Simulation summary

## monoclinic VP2 in C2/m, No. 12
HSE results
lowest ω_opt(Γ) (< 0 if imaginary): 239.9 cm⁻¹

## rhombohedral InGa2B2As5 in R3m, No. 160
PET-OMat-S (machine-learned potential) results
lowest ω_opt(Γ) (< 0 if imaginary): 36.99 cm⁻¹

## rhombohedral Bi2As2STe5 in R3m, No. 160, on the lattice of Bi2Sb2STe5
r2SCAN+rVV10 results
remark: without LO-TO splitting
highest optical phonon frequency at Γ: 208 cm⁻¹

## Rb2Na2MgZn3As4 in Fmm2
HSE results
remark: without LO-TO splitting
highest optical phonon frequency at Γ: 302 cm⁻¹

## Cu3Zn2Sb in P-3m1
GGA-PBEsol results
intraband plasma frequency ω_p (isotropic average): 8.161 eV
ab-plane unscreened plasma frequency: 7.561 eV
intraband plasma energy for polarisation parallel to the c axis: 9.243 eV
directionally averaged resistivity–mean free path product: 8.263 10⁻¹⁶ Ω m²
basal-plane resistivity scaling figure of merit (ρ_0λ): 9.420 10⁻¹⁶ Ω m²
bulk resistivity × MFP, c direction: 6.634 10⁻¹⁶ Ω m²

## orthorhombic TaNi2 in Cmmm, No. 65
HSE12 results
density of electronic states g(E) within roughly 0.2 eV on either side of the Fermi level: 0.579 states/eV per atom

## tetragonal Cs2CuAuCl6 in I4/mmm, No. 139
r²SCAN results
hole conductivity effective mass (directional harmonic mean): 0.336 m0

## trigonal GeSi4C4Sn in P3m1, No. 156
GGA-PBEsol results
average volume per atom: 13.0 Å³/atom

## rhombohedral MgHg4Se2Te3 in R3m, No. 160
GGA-PBEsol results
lowest ω_opt(Γ) (< 0 if imaginary): 15.16 cm⁻¹

## monoclinic Na2AcBiSe4 in P2/m, No. 10
SOGGA11 results
lowest ω_opt(Γ) (< 0 if imaginary): 41.30 cm⁻¹

## rhombohedral Hf2Ti2Ru in R-3m, No. 166
HISS results
stiffness matrix element C33: 330.3 GPa
stiffness matrix element C44: 98.66 GPa
ν_H: 0.231
longitudinal acoustic velocity (polycrystalline average): 5.361 km/s
aggregate shear-wave velocity V_S: 3.169 km/s
θ_D from elastic constants: 398.9 K

## tetragonal Zr3C2N in I4/mmm, No. 139
r2SCAN+rVV10+SOC results
density of electronic states g(E) within roughly 0.2 eV on either side of the Fermi level: 0.209 states/eV per atom

## trigonal Cd3HgZn2Te6 in P3m1, No. 156, at 0.5 GPa
Stillinger-Weber (force field) results
remark: without LO-TO splitting
highest optical phonon frequency at Γ: 266 cm⁻¹

## tetragonal Na2LiSbS4 in P-42m, No. 111
GGA-PBEsol results
average volume per atom: 36.5 Å³/atom

## orthorhombic Ga4P2AsSb in Pmm2, No. 25
PBEsol+D3(BJ)-ATM+SOC results
conduction-band effective mass: 0.08 m0

## rhombohedral AlBAs2 in R3m, No. 160
r²SCAN results
lowest ω_opt(Γ) (< 0 if imaginary): 96.64 cm⁻¹

## rhombohedral InAl4As2P3 in R3m, No. 160
HSE results
formation energy: -0.60 eV atom⁻¹

## rhombohedral Sc2PdAl3 in R-3m, No. 166
HSE12s results
theoretical band-gap energy: 0.00 eV

## Ca2HgF6 in Immm, -2.4% biaxial strain in the (001) plane
GGA-PBEsol results
remark: without LO-TO splitting
highest optical phonon frequency at Γ: 384 cm⁻¹

## hexagonal CaMg3 in P63/mmc, No. 194
DFT-LDA results
density of electronic states g(E) within roughly 0.2 eV on either side of the Fermi level: 0.574 states/eV per atom

## trigonal BaMgPd2In2 in P-3m1, No. 164
PET-OMAD-S (machine-learned potential) results
compression modulus: 52 GPa

## monoclinic Sn5GeSi4C2 in Cm, No. 8, +1% biaxial strain in the (001) plane
PET-MAD-S 1.6 (machine-learned potential) results
lowest ω_opt(Γ) (< 0 if imaginary): 64.44 cm⁻¹

## monoclinic Al3InNP3 in Cm, No. 8
r²SCAN results
crystal density: 3.330 g/cm^3
mean NN distance: 2.161 angstrom
a-axis lattice constant: 12.37 angstrom
lattice parameter b: 3.800 angstrom
cell length c: 6.519 angstrom
interaxial angle β in the conventional cell: 99.85 deg

## orthorhombic BaSe3 in Cmcm, No. 63
DFT-LDA results
average volume per atom: 30.7 Å³/atom
measured: BaSe3 (P-421m): volume = 28.15 Å³/atom (diffraction)

## tetragonal Zr2InAl in P4/mmm, No. 123
r²SCAN results
basal-plane resistivity scaling figure of merit (ρ_0λ): 9.684 10⁻¹⁶ Ω m²
bulk resistivity × MFP, c direction: 37.66 10⁻¹⁶ Ω m²

## monoclinic Zr2TaNbO8F2 in P2, No. 3
PET-OMAD-S (machine-learned potential) results
average volume per atom: 13.2 Å³/atom

## hexagonal YMgB4 in P6/mmm, No. 191, 2 + 2 superlattice
HSE results
formation energy: -0.34 eV atom⁻¹

## hexagonal Ti6MoAlC4 in P-6m2, No. 187
r²SCAN results
crystal density: 5.056 g/cm^3
mean NN distance: 2.228 angstrom
a-axis lattice constant: 3.032 angstrom
cell length c: 18.90 angstrom
Mo-site bond length averaged over the 12 nearest neighbours: 2.980 angstrom

## tetragonal KN3 in P4/mmm, No. 123
GGA-PBEsol results
total (electronic + ionic) dielectric constant: 6.4
measured: KN3 (I4/mcm): static permittivity = 6.9

## Al4P3As in Amm2, -1.5% biaxial strain in the (010) plane
GGA-PBEsol results
remark: without LO-TO splitting
highest optical phonon frequency at Γ: 438 cm⁻¹

## tetragonal CaZrN2 in P4/nmm, No. 129
r²SCAN results
remark: without LO-TO splitting
highest optical phonon frequency at Γ: 755 cm⁻¹

## monoclinic Ca2O5I in C2, No. 5
GGA-PBEsol results
average volume per atom: 15.7 Å³/atom